Formula, Space group, Functional, Result, observed
lithium nickel oxide Li2NiO2, "P-3m1, #164", r²SCAN, average volume per atom 8.3 Å³ per atom, Li2NiO2 (Immm): volume 9.39 Å³/atom (diffraction)
Ir3Ni2, C2/m, HISS, "near-Fermi-level density of states (DOS, window half-width ≈ 0.2 eV) 0.538 states/eV per atom", -